DFT results

GW (G₀W₀@PBE) gives InGaN2 (Pmn21) a calculated band gap of 1.17 eV. Experimentally, In0.5Ga0.5N (alloy, wurtzite, P63mc) has a band gap of 1.75 eV (film, 295 K, optical absorption).
DFT (PBEsol) predicts that TiTaGe2Si2 (C2, no. 5) has a density of states within about 0.2 eV of the Fermi level of 0.292 states/eV per atom.
r2SCAN meta-GGA predicts that a neutral B interstitial (B_i) in NiTi martensite (biaxially strained by -1.5% in the (010) plane, supercell of 24 atoms, titanium-rich) (remark: doubtful: it includes the strain energy of another functional's geometry) has a defect formation energy of -0.17 eV.
DFT (PBE) gives ZrTiS4 (zirconium titanium sulfide) (P21212, no. 18) a shear modulus (Hill average) of 37.45 GPa and a Young's modulus (Hill average) of 91.26 GPa.
DFT (PBEsol) gives the (100) surface of TiTaCo2Si2 (Pmn21) (7.3 Å film) a work function of 4.61 eV.
revPBE gives SnSiS2Se2 (P1) (remark: doubtful: it includes the strain energy of another functional's geometry) an energy of formation of -0.37 eV/atom.
HSEsol predicts that rhombohedral Al4C3 (R-3m, no. 166) ((0001) biaxial strain, ε∥ = +1.5%) has a calculated widest gap near the Fermi level of 2.113 eV and a calculated gap between filled and empty levels of 2.113 eV. Experimentally, unstrained Al4C3 (R-3m) has a band gap of 2.3 eV (single crystal, optical absorption).
DFT (PBE) predicts that MnNi2Ge2 (Cmcm) has a density of states within about 0.2 eV of the Fermi level of 0.434 states/eV per atom, a spin polarisation near the Fermi level of 8.75 % and a largest spin moment on one atom of 3.369 μB.